When orthorhombic Cu$_{2}$Cs$_{3}$I$_{5}$ (space group Pnma) (on the r2SCAN+rVV10 structure) is calculated with DD-RSH-CAM with spin-orbit coupling, the computed electronic band gap is 5.28 eV. As measured, it has an optical gap of 4.1 eV (300 K, lowest peak of the photoluminescence excitation spectrum).
When B1 CaTe (on the r2SCAN+rVV10 structure) is calculated with PBEsol with ACBN0's U's, the computed electronic band gap is 2.65 eV. Experiment gives CaTe (Fm-3m) an optical gap of 4.1 eV.
When wurtz-kesterite SnZnLi$_{2}$Se$_{4}$ is calculated with PBEsol, the computed electronic band gap is 1.56 eV. As measured, SnZnLi2Se4 (Pc) has a band gap of 2.0 eV (powder, diffuse reflectance).
When triclinic NbI$_{5}$ (space group P$\bar{1}$) (on the r2SCAN+rVV10 structure) is calculated with G₀W₀@r2SCAN, the computed electronic band gap is 1.66 eV. Experiment gives NbI5 (phase not stated) a band gap of 1.0 eV.
When tetragonal HoPO$_{4}$ (space group I4$_{1}$/amd) is calculated with AM05 (remark: 4f levels left out), the computed electronic band gap is 6.16 eV.
When Mn3O4 (space group I41/amd) (on the r2SCAN+U structure) is calculated with GLLB-SC, the computed electronic band gap is 1.36 eV.
When monoclinic Cu$_{4}$KAsS$_{4}$ (space group P2$_{1}$) is calculated with LAK, the computed electronic band gap is 1.62 eV.
We ran QSGW on monoclinic In$_{2}$Na$_{2}$GeS$_{6}$ (space group Cc) (on the r2SCAN+rVV10 structure) and found that its computed electronic band gap is 4.63 eV. Experiment gives it a band gap of 3.17 eV (powder, 298 K, UV-vis diffuse reflectance).